formula; space group; case; method; remark; result; lab value
MoFe2B4; #71; +1.5% uniaxial deformation along [001]; LAK; doubtful: the cells may be in different spin or electronic states, so their differences needn't come from the stated change; "density of states N(E) averaged over approximately EF ± 0.2 eV 0.447 states/eV per atom; electron spin polarization in an energy window around EF -30.04 %; largest single-site spin moment (m_max) 2.088 μB"; -
Bi2Te2Se; -; atomically thin sheet, +0.8% in-plane biaxial strain; r2SCAN+D3(BJ); -; "elastic strain energy 0.772 meV atom⁻¹; average in-plane stress (tensile positive) 0.649 N/m"; -
PtNiSi2; #31; -; PBE; -; atomic volume 14 Å³ per atom; -
VMoSe4; -; atomically thin sheet, lattice fixed to that of WMoSe4; PBEsol; -; "density of states N(E) averaged over approximately EF ± 0.2 eV 0.683 states/eV per atom; largest single-site spin moment (m_max) 0.009 μB"; -
rock salt GaN; -; -; HSE06; -; calculated band-gap energy 1.9 eV; GaN (P63mc): band gap 3.39 eV (300 K)
GeTe; #216; -; rVV10; -; "density of states N(E) averaged over approximately EF ± 0.2 eV 0.219 states/eV per atom; Fermi velocity averaged over the Fermi surface 3.596 10⁵ m/s; energy difference ΔE with respect to the R3m phase 280.1 meV atom⁻¹"; -
Ru5Pt3; P-6m2; +1.6% biaxial strain in the (0001) plane; r2SCAN; -; calculated band-gap energy 0.0 eV; -
WTiS2Se2; Cm; -; PBE+D3(BJ); -; heat of formation -0.9 eV/atom; -
alpha-GeSe; -; +0.75% uniaxial deformation along [001]; r2SCAN+rVV10; -; atomic volume 24 Å³ per atom; unstrained GeSe (Pnma): volume 22.57 Å³/atom (diffraction)
Ni2CdZnO4; #8; -; MACE-MPA-0 (machine-learned potential); "not the ground state; doubtful: it relaxed to a cell whose proportions differ from the given one's by over 8%"; K0 118 GPa; -
HfNb4N5; #71; under 4 GPa pressure; optB88-vdW; -; density of states N(E) averaged over approximately EF ± 0.2 eV 0.361 states/eV per atom; -
TiPt3Si4; #6; (001) in-plane biaxial strain of +3%; PBEsol; doubtful: the average over energy may be far from the value at the Fermi level itself, and can even change the other way; density of states N(E) averaged over approximately EF ± 0.2 eV 0.569 states/eV per atom; -
Pb5Zr3Ti2O15; #160; (0001) in-plane biaxial strain of -2.4%; MACE-MPA-0 (machine-learned potential); -; atomic volume 14 Å³ per atom; -
ScSbSTe2; #160; -; PBE+D3(BJ); -; softest optical mode frequency at q = 0 (negative if unstable) 57.42 cm⁻¹; -
cubic NaTaO3; -; +4.5% [110]/[001] shear strain; LDA; -; electron band mass 0.41 m0; -
FeSi-type RuGe; -; -; LDA; -; "speed of sound (longitudinal, polycrystalline) 5.577 km s⁻¹; S-wave velocity of the polycrystalline material 2.911 km s⁻¹; elastic-constant Debye temperature TD 403.8 K"; -
Hg2CrGe2; Imm2; -; PBEsol; -; "lattice parameter a 4.591 angstrom; unit cell dimension b 6.075 angstrom; cell parameter along the c axis 7.624 angstrom; volumetric mass density 9.348 g/cm³; mean nearest-neighbour distance 2.645 angstrom"; -
Pb2SSe; P4/mmm; +2% uniaxial strain along [001]; BLYP; -; atomic volume 31 Å³ per atom; -
elpasolite Rb2KVF6; -; -; PET-OMat-S (machine-learned potential); -; atomic volume 19 Å³ per atom; volume 17.36 Å³/atom (diffraction)
BaCl2; P-3m1; -; LDA; doubtful: it includes the strain energy of another functional's geometry; energy difference ΔE with respect to the Pnma phase 172.1 meV atom⁻¹; -
WP; #187; under 2.5 GPa pressure; optB86b-vdW; -; "density of states N(E) averaged over approximately EF ± 0.2 eV 0.382 states/eV per atom; Fermi velocity averaged over the Fermi surface 6.779 10⁵ m/s"; -
RuCoNi2Si8; #8; +1% uniaxial deformation along [100]; PBE; -; density of states N(E) averaged over approximately EF ± 0.4 eV 0.276 states/eV per atom; -
SrScCu10; #191; -3% uniaxial deformation along [0001]; PBE; -; atomic volume 15 Å³ per atom; -
B27 TiSi; -; -; TPSS; -; density of states N(E) averaged over approximately EF ± 0.2 eV 0.296 states/eV per atom; -
GaAlS3; #12; -; r2SCAN; doubtful: it includes the strain energy of another functional's geometry; heat of formation -1.0 eV/atom; -
CuCrTe2; #115; -1% uniaxial deformation along [100]; PBEsol; -; net spin moment 0.8 μB/atom; -
Hf2SnSiO8; I-4m2; +2% biaxial strain in the (100) plane, other dimensions held; SevenNet-l3i5 (machine-learned potential); -; "elastic strain energy 14.21 meV atom⁻¹; average in-plane stress (tensile positive) 8.421 GPa"; -
Co4GeSi3; #146; +1.5% uniaxial deformation along [0001]; GFN1-xTB (tight binding); -; softest optical mode frequency at q = 0 (negative if unstable) 142.8 cm⁻¹; -
BaSrZr2O6; P4/mmm; -4.5% biaxial strain in the (001) plane; LDA; -; "lattice parameter a 3.927 angstrom; cell parameter along the c axis 8.420 angstrom; volumetric mass density 6.439 g/cm³; mean nearest-neighbour distance 2.155 angstrom; shortest Zr–neighbor distance in the first coordination shell 1.964 angstrom; maximum first-shell bond length around zirconium 2.137 angstrom"; -
MgZnO2; #160; -; PBE0; -; calculated minimum direct band gap 3.901 eV; MgZnO2 (alloy, P63mc): band gap 4.5 eV (film)
black As; -; under 1 GPa pressure; PBE+D3(BJ); -; calculated band-gap energy 0.0 eV; As (Cmce) at ambient pressure: band gap 0.29 eV (quoted from a scanning tunnelling study)
Hf2W2NbN5; Cm; on the lattice of Hf2Ti2NbN5; PBEsol; -; calculated band-gap energy 0.0 eV; -